- Fe3Pd5 (space group P4/mmm), -1.6% uniaxial strain along [100]: DFT-PBEsol lattice constant c 15.00 Å, D_calc 10.79 g/cm^3, average nearest-neighbor distance 2.614 Å, shortest Fe–X distance (X in the first shell) 2.609 Å, maximum first-shell bond length around iron 2.700 Å, mean transverse normal strain 0.464 %
- WNi4 (space group I4/m), -1.2% uniaxial strain along [110]: DFT-r2SCAN lattice constant c 3.541 Å, D_calc 12.26 g/cm^3, average nearest-neighbor distance 2.502 Å, shortest Ni–X distance (X in the first shell) 2.499 Å, maximum first-shell bond length around nickel 2.547 Å, mean transverse normal strain 0.427 % [experiment: unstrained WNi4 (tetragonal b.c., ordered, I4/m): a = 5.73, c = 3.553 Å (X-ray diffraction)]
- hexagonal MoSi2, ε_[11-20] = -0.5%, uniaxial: DFT-HSE06 lattice constant c 6.561 Å, D_calc 6.417 g/cm^3, average nearest-neighbor distance 2.546 Å, shortest Si–X distance (X in the first shell) 2.540 Å, maximum first-shell bond length around silicon 2.663 Å, mean transverse normal strain 0.095 % [experiment: unstrained MoSi2 (CrSi2 type, P6222): a = 4.605, c = 6.56 Å (low-temperature phase); unstrained MoSi2 (β, CrSi2 type, P6222): density = 6.32 g/cm³]
- RbHSe (space group P21/m): DFT-PBEsol lattice constant c 7.044 Å, D_calc 3.259 g/cm^3, average nearest-neighbor distance 2.028 Å, conventional-cell β 102.4 degrees
- tetragonal Ti4Ni5Ga (space group #123): DFT-r2SCAN (remark: doubtful) lattice constant c 14.65 Å
- hexagonal In5C3N (space group #186), ε_biax = -0.75% in the (10-10) plane: DFT-r2SCAN lattice constant c 25.15 Å, D_calc 6.932 g/cm^3, average nearest-neighbor distance 2.191 Å, shortest In–X distance (X in the first shell) 2.130 Å, maximum first-shell bond length around indium 2.501 Å, (10-10) out-of-plane strain 0.622 %
- hexagonal ordered TiP0.5Sb0.5 (space group #194), ε_[11-20] = +2%, uniaxial: DFT-r2SCAN lattice constant c 12.47 Å, D_calc 5.668 g/cm^3, average nearest-neighbor distance 2.541 Å, shortest Sb–X distance (X in the first shell) 2.813 Å, maximum first-shell bond length around antimony 2.826 Å, mean transverse normal strain -0.537 %
- tetragonal La2NiAl4Ge2 (space group #139), ε_biax = +1.2% in the (100) plane: DFT-r2SCAN lattice constant c 20.21 Å, D_calc 5.318 g/cm^3, average nearest-neighbor distance 2.687 Å, shortest La–X distance (X in the first shell) 3.080 Å, maximum first-shell bond length around lanthanum 3.300 Å, (100) out-of-plane strain -0.694 %
- rhombohedral MoTlF6 (space group #148): DFT-PBEsol (remark: doubtful) lattice constant c 16.45 Å [experiment: c = 7.885 Å (powder XRD)]
- hexagonal NbS (space group #187), ε_biax = +1% in the (10-10) plane: DFT-r2SCAN lattice constant c 3.346 Å, D_calc 6.557 g/cm^3, average nearest-neighbor distance 2.532 Å, shortest Nb–X distance (X in the first shell) 2.532 Å, maximum first-shell bond length around niobium 2.541 Å, (10-10) out-of-plane strain -0.755 % [experiment: unstrained NbS (WC type, P-6m2): a = 3.32, c = 3.23 Å (S-poor, in equilibrium with Nb, X-ray powder diffraction)]
- tetragonal Ba2IrCuO6 (space group #87), ε_biax = +1% in the (100) plane: DFT-PBEsol lattice constant c 8.767 Å, D_calc 7.829 g/cm^3, average nearest-neighbor distance 2.111 Å, shortest Ba–X distance (X in the first shell) 2.744 Å, maximum first-shell bond length around barium 3.125 Å, (100) out-of-plane strain -0.461 %
- C26H18N4Ni (space group Cmc21): r2SCAN+rVV10 (remark: doubtful) lattice constant c 6.836 Å [experiment: a = 20.428, b = 12.905, c = 6.973 Å (150 K, diffraction, on the paper's own axes)]
- La8P3NS3 (space group R-3m), -1% biaxial strain in the (10-10) plane: DFT-PBEsol lattice constant c 19.86 Å, D_calc 5.570 g/cm^3, average nearest-neighbor distance 2.783 Å, shortest S–X distance (X in the first shell) 2.904 Å, maximum first-shell bond length around sulfur 2.941 Å, (10-10) out-of-plane strain 0.974 %
- trigonal ordered Ga0.25Al0.75As0.25Sb0.75 (space group #156), ε_biax = -1% in the (10-10) plane: DFT-PBEsol lattice constant c 13.92 Å, D_calc 4.490 g/cm^3, average nearest-neighbor distance 2.577 Å, shortest Sb–X distance (X in the first shell) 2.624 Å, maximum first-shell bond length around antimony 2.653 Å, (10-10) out-of-plane strain 0.720 %
- CsHP2MoO9 (space group P21/c): DFT-r2SCAN (remark: doubtful: two programs disagree under PBEsol) lattice constant c 10.01 Å [experiment: a = 6.265, b = 14.231, c = 9.67 Å (single crystal, single-crystal X-ray diffraction, on the paper's own axes)]
- tetragonal MoPd7 (space group #139), ε_biax = -2.25% in the (100) plane: DFT-r2SCAN lattice constant c 15.16 Å, D_calc 11.94 g/cm^3, average nearest-neighbor distance 2.670 Å, shortest Pd–X distance (X in the first shell) 2.648 Å, maximum first-shell bond length around palladium 2.815 Å, (100) out-of-plane strain 2.715 %